First-principles data

Within r2SCAN+rVV10, C14 HfAl2 (P63/mmc) is found to have an average DOS within approximately ±0.4 eV of the Fermi level of 0.312 states/eV per atom.
W2MoSe9 (Cmmm) was studied in LAK, where its average DOS within approximately ±0.4 eV of the Fermi level equals 0.696 states/eV per atom.
tetragonal Rh3PtNi2Al6 (P4mm) ((001) in-plane biaxial strain of -1.5%) was studied in DFT-PBEsol, where its average DOS within approximately ±0.4 eV of the Fermi level equals 0.372 states/eV per atom, its strain energy E_s equals 1.949 meV per atom and its average in-plane stress (tensile positive) equals -1.851 GPa.
monoclinic Ge4S5Se2Te (Cm) (constrained to the Sn4S5Se2Te lattice) was studied in DFT-PBEsol, where its average DOS within approximately ±0.4 eV of the Fermi level equals 0.352 states/eV per atom.
Hf3WO8 (Pmmm) was studied in DFT (r2SCAN) (remark: doubtful), where its average DOS within approximately ±0.4 eV of the Fermi level equals 0.391 states/eV per atom.
Within DFT (LDA), monoclinic PdNiGeSi (Pm) (under 9 GPa pressure) is found to have an average DOS within approximately ±0.4 eV of the Fermi level of 0.272 states/eV per atom.
Within DFT-PBEsol, monoclinic Co4B3 (C2/c) (uniaxial strain ε = +3% along [010]) is found to have an average DOS within approximately ±0.4 eV of the Fermi level of 0.926 states/eV per atom, a spin polarization P close to the Fermi level of -17.32 %, a largest single-site spin moment (m_max) of 0.238 Bohr magnetons, a strain energy E_s of 5.866 meV per atom and a uniaxial stress σ (positive in tension) of 7.805 GPa.
Within DFT-PBE, hexagonal WS3 (P6/mmm) is found to have an average DOS within approximately ±0.4 eV of the Fermi level of 0.539 states/eV per atom.
HfZrTa2O8 (P-4m2) was studied in DFT (r2SCAN) (remark: doubtful), where its average DOS within approximately ±0.4 eV of the Fermi level equals 0.539 states/eV per atom.
orthorhombic RbFe2S3 (Cmcm) (uniaxial strain ε = -0.8% along [100]) was studied in DFT-PBE, where its average DOS within approximately ±0.4 eV of the Fermi level equals 0.632 states/eV per atom, its spin polarization P close to the Fermi level equals -8.51 %, its largest single-site spin moment (m_max) equals 0.336 Bohr magnetons, its strain energy E_s equals 0.124 meV per atom and its uniaxial stress σ (positive in tension) equals -0.152 GPa.
Within DFT-PBE, hexagonal WMo2N3 (P-6m2) is found to have an average DOS within approximately ±0.4 eV of the Fermi level of 0.458 states/eV per atom.
Within rev-vdW-DF2, tetragonal CoNi3Si8 (P4/mmm) is found to have an average DOS within approximately ±0.4 eV of the Fermi level of 0.185 states/eV per atom.
WTiS4 (Imma) (at 5 GPa) was studied in DFT-PBEsol, where its average DOS within approximately ±0.4 eV of the Fermi level equals 0.461 states/eV per atom.
Within DFT-PBEsol, C14 Laves phase TiFe2 (uniaxial strain ε = +3.6% along [0001]) (remark: doubtful) is found to have an average DOS within approximately ±0.4 eV of the Fermi level of 1.117 states/eV per atom, a spin polarization P close to the Fermi level of -6.34 % and a largest single-site spin moment (m_max) of 1.786 Bohr magnetons. Experimentally, TiFe2 (P63/mmc) has an ordered moment of 1.4 μB (for Fe, the largest, on the 6h site, at 4 K).
orthorhombic Ru5Si3 (Pbam) (uniaxial strain ε = +1.2% along [001]) was studied in DFT-PBE, where its average DOS within approximately ±0.4 eV of the Fermi level equals 0.702 states/eV per atom.
Within DFT (LDA), Co7Ge2Si2 (P3m1) is found to have an average DOS within approximately ±0.4 eV of the Fermi level of 1.073 states/eV per atom, a spin polarization P close to the Fermi level of -11.76 % and a largest single-site spin moment (m_max) of 0.489 Bohr magnetons.
Ba3P2As4I4 (P3m1) was studied in SCAN, where its average DOS within approximately ±0.4 eV of the Fermi level equals 0.620 states/eV per atom.
LaFe3Si2 (P6/mmm) was studied in DFT-PBE, where its average DOS within approximately ±0.4 eV of the Fermi level equals 0.930 states/eV per atom and its largest single-site spin moment (m_max) equals 1.583 Bohr magnetons.
Within DFT-PBEsol, trigonal Pb2Ge5Si5 (P3m1) ((0001) in-plane biaxial strain of +0.8%) is found to have an average DOS within approximately ±0.4 eV of the Fermi level of 0.117 states/eV per atom, a strain energy E_s of 1.279 meV per atom and an average in-plane stress (tensile positive) of 1.067 GPa.
orthorhombic Co4NiSi10 (Immm) was studied in AM05, where its average DOS within approximately ±0.4 eV of the Fermi level equals 0.290 states/eV per atom.
Within DFT-PBEsol, orthorhombic AuInSnO4 (Pmc21) (remark: doubtful) is found to have an average DOS within approximately ±0.4 eV of the Fermi level of 0.072 states/eV per atom.
Within DFT-PBE, Ti3Nb3Al2C4 (P3m1) is found to have an average DOS within approximately ±0.4 eV of the Fermi level of 0.335 states/eV per atom.
Within revPBE, hexagonal Hf3CN2 (P6322) ((0001) in-plane biaxial strain of +2.4%) is found to have an average DOS within approximately ±0.4 eV of the Fermi level of 0.294 states/eV per atom.
Within AM05, Hf3Nb3CN5 (P4mm) is found to have an average DOS within approximately ±0.4 eV of the Fermi level of 0.366 states/eV per atom.
trigonal W3TaS4Se4 (P3m1) was studied in PBE+D3(BJ), where its average DOS within approximately ±0.4 eV of the Fermi level equals 0.194 states/eV per atom.
Within DFT-PBE, orthorhombic Nb2ZrMoO8 (Pmm2) (uniaxial strain ε = -3% along [010]) is found to have an average DOS within approximately ±0.4 eV of the Fermi level of 0.822 states/eV per atom.
Sr3Nb2S7 (C2/m) (at 1 GPa) was studied in DFT-PBEsol, where its average DOS within approximately ±0.4 eV of the Fermi level equals 0.269 states/eV per atom.
Within DFT (r2SCAN), monoclinic TaSiC2 (Pm) is found to have an average DOS within approximately ±0.4 eV of the Fermi level of 0.322 states/eV per atom.
orthorhombic TaNb3O8 (Pmmm) was studied in WC, where its average DOS within approximately ±0.4 eV of the Fermi level equals 0.465 states/eV per atom.
monoclinic TaNbCN (Cm) (ordering with Cm symmetry, 75% of pairs unlike) was studied in DFT (r2SCAN), where its average DOS within approximately ±0.4 eV of the Fermi level equals 0.487 states/eV per atom.
Within DFT (LDA), monoclinic SiGe5Sb8 (Pm) is found to have an average DOS within approximately ±0.4 eV of the Fermi level of 0.341 states/eV per atom.
Within DFT (LDA), orthorhombic Fe2CoNi (Amm2) is found to have an average DOS within approximately ±0.4 eV of the Fermi level of 1.164 states/eV per atom, a spin polarization P close to the Fermi level of -36.66 % and a largest single-site spin moment (m_max) of 2.549 Bohr magnetons.